Simulation summary

Within PBEsol, a (110)-oriented TaNbSi surface in Fmmm (4.4 Å thick film) is found to have a WF of 4.04 eV. A sheet of Sb2SeTe2 in C2/m (1 layer) was studied in rev-vdW-DF2, where its calculated electronic band gap equals 0.59 eV. Measurements on bulk Sb2SeTe2 (alloy, R-3m) find a band gap of 0.24 eV (300 K, infrared transmission). HfFe<sub>2</sub>Ni<sub>3</sub> in Imm2 was studied in LDA (remark: doubtful: it includes the strain energy of another functional's geometry), where its enthalpy of formation equals -0.23 eV per atom. YLuLa6O2 in Pmma was studied in HSE12s, where its calculated electronic band gap equals 0.00 eV. Within HSE06+D3(BJ), Al<sub>5</sub>GaTe<sub>6</sub> in Cm is found to have a calculated electronic band gap of 1.30 eV. Within r²SCAN+D3(BJ)+SOC, a (010)-oriented Mg<sub>2</sub>Y<sub>3</sub>Au<sub>3</sub>In surface in Amm2 (19.5 Å thick film) is found to have a density of states within about 0.2 eV of the Fermi energy of 0.735 states/eV per atom. a (100)-oriented CaPtZnAl<sub>2</sub> surface in I4mm (8.2 Å thick film) was studied in LDA, where its WF equals 3.67 eV. Cl substituting for S (site 3 of 4) in Cd5HgS4Te2 in P1 (1 in 16) was studied in HSE06, where its calculated largest spacing between adjacent energy levels near the Fermi level equals 0.771 eV and its calculated E<sub>LUMO</sub> − E<sub>HOMO</sub> equals 0.000 eV. A neutral Hf-on-Zr antisite in HfZrRuRh in F-43m (32-atom cell, from the pure elements) was studied in PET-OMAD-S (machine-learned potential), where its defect formation energy equals -0.20 eV. A neutral P vacancy in B4P2AsSb in P-4m2 (32-atom cell) was studied in r²SCAN+D4, where its calculated E<sub>LUMO</sub> − E<sub>HOMO</sub> equals 0.000 eV. The (110) surface of Sc2PtPd in Fm-3m (11.5 Å film) was studied in r²SCAN, where its density of states within about 0.2 eV of the Fermi energy equals 0.624 states/eV per atom. Within HISS, Pd incorporated on the Ru sublattice (PdRu) in cubic NdRu4Sb12 in Im-3 (25% Pd doping) is found to have a density of states within about 0.4 eV of the Fermi energy of 0.043 states/eV per atom, a DOS spin polarization near E<sub>F</sub> of 20.30 %, a total spin magnetic moment of the cell of 4 Bohr magnetons and a maximum atom-resolved spin moment of 3.902 Bohr magnetons.